First-principles data

crystal; symmetry; theory; volume [Å³/atom]; experimental value
Zr4TaN7; C2; HSEsol; 11.5; -
trigonal Lu2O2S; P-3m1, trigonal; r2SCAN+rVV10; 15.2; -
rhombohedral KAcS2; R-3m, rhombohedral; r2SCAN+rVV10; 30.7; -
monoclinic Sr2Ca2Dy2NiAl2O11; C2/m, monoclinic; r2SCAN meta-GGA; 12.4; -
trigonal Hf4C3Br2; P-3m1, trigonal; r2SCAN meta-GGA; 16.7; -
orthorhombic Sm3Os; Pnma, orthorhombic; r2SCAN meta-GGA; 28.3; -
wurtzite BeS; P63mc, hexagonal; r2SCAN meta-GGA; 14.5; -
hexagonal Ti6CoBi2; P-62m, hexagonal; DFT (PBEsol); 17.7; -
orthorhombic BaCaCdSb2; Cmc21, orthorhombic; r2SCAN+rVV10; 32.8; -
tetragonal HgBeSe2; I-42d, tetragonal; r2SCAN meta-GGA; 22.4; -
tetragonal Na4Au2O; P4/nmm, tetragonal; r2SCAN meta-GGA; 17.1; -
orthorhombic Na8CaPd; Cmcm, orthorhombic; r2SCAN meta-GGA; 34.7; -
orthorhombic Ni2GaAs; Pmmn, orthorhombic; DFT (PBEsol); 13.7; -
tetragonal TaBeB; I-4m2, tetragonal; r2SCAN meta-GGA; 9.9; -
orthorhombic NaMo3O8; Amm2, orthorhombic; r2SCAN meta-GGA; 12.4; -
rhombohedral Cu5Be7; R-3m, rhombohedral; r2SCAN meta-GGA; 9.2; -
BaTeF6; P21/m; r2SCAN meta-GGA; 15.5; BaTeF6 (Fdd2): volume = 16.11 Å³/atom (diffraction)
monoclinic NiCr2O7; P21/c, monoclinic; r2SCAN+U; 16.2; -
trigonal Cs2Te; P-3m1, trigonal; HSE06+D3; 48.2; -
monoclinic NbSbO5; C2/m, monoclinic; HSE06 hybrid DFT; 13.6; -
chalcopyrite InGaP2; I-42d; r2SCAN meta-GGA; 22.8; -
CuAlGe2As4; I-4; r2SCAN meta-GGA; 22.1; -
TaW2Re; Fm-3m; HSE06 hybrid DFT; 15.9; -
Ti4B2S3; P-6m2; r2SCAN meta-GGA; 12.6; -
hexagonal SrC6F; P63/mmc, hexagonal; r2SCAN meta-GGA; 10.8; -
monoclinic CaAg6Mg2Ge4O12; C2/m, monoclinic; r2SCAN meta-GGA; 12.6; -
rhombohedral NaSbSe2; R-3m, rhombohedral; r2SCAN meta-GGA; 25.8; -
K3Na3Bi2; P4/nmm; r2SCAN+rVV10; 31.9; -
defect chalcopyrite ZnGa2Te4; I-4; r2SCAN+rVV10; 30.1; -
tetragonal Cd3Sn; I4/mmm, tetragonal; r2SCAN+rVV10; 22.8; -
Zn3Mn4GeN8; R3m; r2SCAN meta-GGA; 11.2; -
Cs2PbGe; I-4c2; r2SCAN meta-GGA; 44.3; -